Computed values

compound, space group, functional, formation enthalpy [eV/atom], measured
NbSBr, I-4m2, r2SCAN meta-GGA, -1.25, -
BaCd2I6, No. 65, r2SCAN+rVV10, -1.06, -
BaCs2O8W2, No. 15, r2SCAN meta-GGA, -2.61, -
BiNaNi2O6, No. 149, r2SCAN+U, -1.10, -
Ce(NH2)N, P21/m, r2SCAN+rVV10, -0.91, -
GaIrZn, No. 62, r2SCAN meta-GGA, -0.35, -
SrSn3S4, R3m, r2SCAN+rVV10, -0.97, -
B2SeS, R3m, rev-vdW-DF2, -0.27, -
GaInTe5, No. 82, r2SCAN+rVV10, -0.29, -
rock-salt CTi, -, r2SCAN meta-GGA, -0.98, formation enthalpy -184.5 kJ/mol (298 K)
layered hexagonal MgMoN2, -, r2SCAN meta-GGA, -1.07, -
perovskite CaO3Sn, -, r2SCAN meta-GGA, -2.50, -
NaLuO2, Fd-3m, r2SCAN meta-GGA, -3.06, -
Cl2InK, No. 63, r2SCAN+rVV10, -1.62, -
Cl6Na2Pd, No. 162, vdW-DF-cx, -1.18, -
TlOBr, Pmmn, r2SCAN+rVV10, -0.73, -
AgBa2Pd, No. 11, r2SCAN meta-GGA, -0.42, -
K2CuRhCl6, C2/m, rev-vdW-DF2, -1.28, -
BaLu9, No. 187, DFT (PBE), 0.08, -
La2O7Sn2, No. 227, r2SCAN meta-GGA, -2.81, formation enthalpy -3091 kJ/mol (drop solution calorimetry with the oxides' enthalpies)
Se4TaTe, No. 36, optB86b-vdW, -0.38, -
AlGaS2Se, No. 164, optB86b-vdW, -0.85, -
CoCuSnTi, No. 216, r2SCAN meta-GGA, -0.19, -
TaGeSb, P4/nmm, r2SCAN meta-GGA, -0.21, -
As4Bi2Ni5, No. 164, r2SCAN meta-GGA, -0.21, -
W5Ga2C4, P-6m2, r2SCAN meta-GGA, -0.08, -
Ga3Mo2Ti3, No. 193, r2SCAN meta-GGA, -0.39, -
AlS4SiTl, No. 23, HSE06 hybrid DFT, -0.94, -
CsPaO3, Cmmm, r2SCAN+rVV10, -3.33, -
AlGaS3, No. 36, r2SCAN+rVV10, -1.03, -
BiIMg2, No. 122, r2SCAN+rVV10, -0.50, -
GeLi2O4Zn, No. 82, r2SCAN+rVV10, -2.06, -